{"compound": "tetragonal ZrV2C3", "space_group": "I4/mmm", "system": "at the lattice parameters of ZrTa2C3", "method": "r2SCAN", "D(E) averaged from about 0.2 eV below to about 0.2 eV above EF [states/eV per atom]": 0.674, "ħω_p (directional average) [eV]": 4.074, "ab-plane unscreened plasma frequency [eV]": 4.199, "free-carrier plasma energy in the c direction [eV]": 3.813, "bulk resistivity × MFP, directional mean [10⁻¹⁶ Ω m²]": 10.11, "ab-plane ρ × λ [10⁻¹⁶ Ω m²]": 9.595}
{"compound": "tetragonal TaNb", "space_group": "P4/nmm", "method": "WC", "D(E) averaged from about 0.2 eV below to about 0.2 eV above EF [states/eV per atom]": 1.338, "average Fermi velocity [10⁵ m/s]": 5.214}
{"compound": "AlNbCN", "space_group": "P3m1", "method": "PBEsol", "D(E) averaged from about 0.2 eV below to about 0.2 eV above EF [states/eV per atom]": 0.631, "average Fermi velocity [10⁵ m/s]": 2.316, "ħω_p (directional average) [eV]": 3.147, "ab-plane unscreened plasma frequency [eV]": 3.351, "free-carrier plasma energy in the c direction [eV]": 2.693, "bulk resistivity × MFP, directional mean [10⁻¹⁶ Ω m²]": 12.93}
{"compound": "rutile ruthenium dioxide", "system": "biaxially strained by +3% in the (001) plane", "method": "r2SCAN", "D(E) averaged from about 0.2 eV below to about 0.2 eV above EF [states/eV per atom]": 0.612, "strain energy per atom [meV per atom]": 23.85, "avg. in-plane stress (+ = tension) [GPa]": 11.70}
{"compound": "cubic tantalum", "space_group": "Im-3m", "system": "biaxially strained by +1% in the (001) plane", "method": "r2SCAN", "D(E) averaged from about 0.2 eV below to about 0.2 eV above EF [states/eV per atom]": 1.268, "average Fermi velocity [10⁵ m/s]": 6.095, "ħω_p (directional average) [eV]": 8.758, "ab-plane unscreened plasma frequency [eV]": 8.666, "free-carrier plasma energy in the c direction [eV]": 8.937, "bulk resistivity × MFP, directional mean [10⁻¹⁶ Ω m²]": 4.378, "expt.": "unstrained Ta (Im-3m): plasma energy 7.2 eV (295 K, Drude fit), plasma energy 6.2 eV"}
{"compound": "fluorite-type cobalt disilicide", "system": "uniaxially strained by +1.5% along [001], zero transverse strain", "method": "PBEsol", "D(E) averaged from about 0.2 eV below to about 0.2 eV above EF [states/eV per atom]": 0.346, "average Fermi velocity [10⁵ m/s]": 7.411, "ħω_p (directional average) [eV]": 6.378, "ab-plane unscreened plasma frequency [eV]": 6.350, "free-carrier plasma energy in the c direction [eV]": 6.436, "bulk resistivity × MFP, directional mean [10⁻¹⁶ Ω m²]": 9.344, "expt.": "unstrained CoSi2 (Fm-3m): plasma energy 5.8 eV (optical)"}
{"compound": "tetragonal TaMo2", "space_group": "I4/mmm", "method": "r2SCAN", "D(E) averaged from about 0.2 eV below to about 0.2 eV above EF [states/eV per atom]": 0.403, "average Fermi velocity [10⁵ m/s]": 8.148, "ħω_p (directional average) [eV]": 6.951, "ab-plane unscreened plasma frequency [eV]": 7.189, "free-carrier plasma energy in the c direction [eV]": 6.449, "bulk resistivity × MFP, directional mean [10⁻¹⁶ Ω m²]": 9.300}
{"compound": "Pt5AlP", "space_group": "P4/mmm", "method": "optB88-vdW", "D(E) averaged from about 0.2 eV below to about 0.2 eV above EF [states/eV per atom]": 0.148}
{"compound": "trigonal discandium carbide", "space_group": "P-3m1", "method": "WC", "D(E) averaged from about 0.2 eV below to about 0.2 eV above EF [states/eV per atom]": 0.899, "average Fermi velocity [10⁵ m/s]": 2.101}
{"compound": "trigonal Hf2TiC2N", "space_group": "P3m1", "method": "PBE", "D(E) averaged from about 0.2 eV below to about 0.2 eV above EF [states/eV per atom]": 0.218}
{"compound": "B2 cobalt aluminide", "space_group": "Pm-3m", "method": "LDA", "D(E) averaged from about 0.2 eV below to about 0.2 eV above EF [states/eV per atom]": 0.392, "average Fermi velocity [10⁵ m/s]": 3.178}
{"compound": "tetragonal Al2N", "space_group": "I41/amd", "method": "revPBE", "D(E) averaged from about 0.2 eV below to about 0.2 eV above EF [states/eV per atom]": 0.386}
{"compound": "alpha-tin", "method": "PBEsol", "D(E) averaged from about 0.2 eV below to about 0.2 eV above EF [states/eV per atom]": 0.072}
{"compound": "D022 VNi3", "method": "PBEsol", "D(E) averaged from about 0.2 eV below to about 0.2 eV above EF [states/eV per atom]": 0.659, "average Fermi velocity [10⁵ m/s]": 2.750, "isotropic shear modulus μ (Hill approximation) [GPa]": 113.1, "E_VRH [GPa]": 293.5, "second-order elastic constant C11 [GPa]": 330.2, "second-order elastic constant C12 [GPa]": 209.7}
{"compound": "trigonal WSiN2", "space_group": "P3m1", "method": "optB86b-vdW", "D(E) averaged from about 0.2 eV below to about 0.2 eV above EF [states/eV per atom]": 0.088}
{"compound": "cubic TaWTiRu", "space_group": "F-43m", "method": "r2SCAN", "D(E) averaged from about 0.2 eV below to about 0.2 eV above EF [states/eV per atom]": 0.532, "average Fermi velocity [10⁵ m/s]": 4.749, "isotropic shear modulus μ (Hill approximation) [GPa]": 78.17, "E_VRH [GPa]": 211.8, "second-order elastic constant C11 [GPa]": 377.7, "second-order elastic constant C12 [GPa]": 176.2}
{"compound": "cubic indium monoselenide", "space_group": "Fm-3m", "system": "at the lattice parameters of InTe", "method": "r2SCAN", "D(E) averaged from about 0.2 eV below to about 0.2 eV above EF [states/eV per atom]": 0.596, "average Fermi velocity [10⁵ m/s]": 6.954, "ħω_p (directional average) [eV]": 5.450, "bulk resistivity × MFP, directional mean [10⁻¹⁶ Ω m²]": 12.52}
{"compound": "NbVMo", "space_group": "I4mm", "method": "RPBE", "D(E) averaged from about 0.2 eV below to about 0.2 eV above EF [states/eV per atom]": 1.071, "average Fermi velocity [10⁵ m/s]": 4.151}
{"compound": "tetragonal titanium hydride", "system": "pressure: 6 GPa", "method": "AM05", "D(E) averaged from about 0.2 eV below to about 0.2 eV above EF [states/eV per atom]": 0.331}
{"compound": "fluorite-type lanthanum dihydride", "system": "pressure: 10 GPa", "method": "PBEsol", "D(E) averaged from about 0.2 eV below to about 0.2 eV above EF [states/eV per atom]": 0.287, "average Fermi velocity [10⁵ m/s]": 5.521, "ħω_p (directional average) [eV]": 4.320, "bulk resistivity × MFP, directional mean [10⁻¹⁶ Ω m²]": 15.21, "expt.": "LaH2 (Fm-3m): plasma energy 3.88 eV (film, ellipsometry)"}
{"compound": "Pt2GeSi", "space_group": "P4/mmm", "system": "on the lattice of Ru2GeSi", "method": "LDA", "D(E) averaged from about 0.2 eV below to about 0.2 eV above EF [states/eV per atom]": 0.281, "average Fermi velocity [10⁵ m/s]": 10.08}
{"compound": "rock-salt NbC", "space_group": "Fm-3m", "system": "+1% biaxial strain in the (001) plane", "method": "PBE", "D(E) averaged from about 0.2 eV below to about 0.2 eV above EF [states/eV per atom]": 0.378, "average Fermi velocity [10⁵ m/s]": 7.921, "ħω_p (directional average) [eV]": 7.333, "ab-plane unscreened plasma frequency [eV]": 7.329, "free-carrier plasma energy in the c direction [eV]": 7.343, "bulk resistivity × MFP, directional mean [10⁻¹⁶ Ω m²]": 7.304}
{"compound": "rock-salt zirconium carbide", "space_group": "Fm-3m", "system": "pressure: 6 GPa", "method": "r2SCAN", "D(E) averaged from about 0.2 eV below to about 0.2 eV above EF [states/eV per atom]": 0.133, "ħω_p (directional average) [eV]": 3.217, "bulk resistivity × MFP, directional mean [10⁻¹⁶ Ω m²]": 33.11}
{"compound": "CsCl-type VRu", "system": "under +3.6% shear between [001] and [110]", "method": "PBEsol", "D(E) averaged from about 0.2 eV below to about 0.2 eV above EF [states/eV per atom]": 1.538, "average Fermi velocity [10⁵ m/s]": 3.105, "ħω_p (directional average) [eV]": 5.980, "bulk resistivity × MFP, directional mean [10⁻¹⁶ Ω m²]": 5.037, "strain energy per atom [meV per atom]": 6.112, "shear stress τ [GPa]": 4.144}
{"compound": "4H-Ag", "space_group": "P63/mmc", "method": "LDA", "D(E) averaged from about 0.2 eV below to about 0.2 eV above EF [states/eV per atom]": 0.268, "average Fermi velocity [10⁵ m/s]": 13.73}
{"compound": "AuCu3-type YPt3", "method": "PBE", "remark": "doubtful", "D(E) averaged from about 0.2 eV below to about 0.2 eV above EF [states/eV per atom]": 0.728}
{"compound": "tetragonal NbAl", "space_group": "I41/amd", "method": "r2SCAN", "D(E) averaged from about 0.2 eV below to about 0.2 eV above EF [states/eV per atom]": 0.523, "average Fermi velocity [10⁵ m/s]": 4.720, "ħω_p (directional average) [eV]": 4.475, "ab-plane unscreened plasma frequency [eV]": 3.785, "free-carrier plasma energy in the c direction [eV]": 5.604, "bulk resistivity × MFP, directional mean [10⁻¹⁶ Ω m²]": 12.96}
{"compound": "θ-tantalum nitride", "system": "uniaxially strained by +2.25% along [1-100], zero transverse strain", "method": "AM05+SOC", "D(E) averaged from about 0.2 eV below to about 0.2 eV above EF [states/eV per atom]": 0.026}
{"compound": "211 MAX phase Nb2AlC", "system": "ε_[0001] = +2.4%, uniaxial", "method": "PBEsol", "D(E) averaged from about 0.2 eV below to about 0.2 eV above EF [states/eV per atom]": 0.400, "strain energy per atom [meV per atom]": 5.874, "stress along the uniaxial loading direction (positive for tension) [GPa]": 5.607}
{"compound": "cubic Laves phase LaIr2", "method": "vdW-DF2", "D(E) averaged from about 0.2 eV below to about 0.2 eV above EF [states/eV per atom]": 0.592}
{"compound": "hexagonal Ir3Ni", "space_group": "P-6m2", "method": "LDA", "D(E) averaged from about 0.2 eV below to about 0.2 eV above EF [states/eV per atom]": 1.324, "average Fermi velocity [10⁵ m/s]": 3.519}
{"compound": "tetragonal CaCuO2", "space_group": "P4/mmm", "system": "pressure: 5 GPa", "method": "PBE+D3", "D(E) averaged from about 0.2 eV below to about 0.2 eV above EF [states/eV per atom]": 0.176, "average Fermi velocity [10⁵ m/s]": 6.646}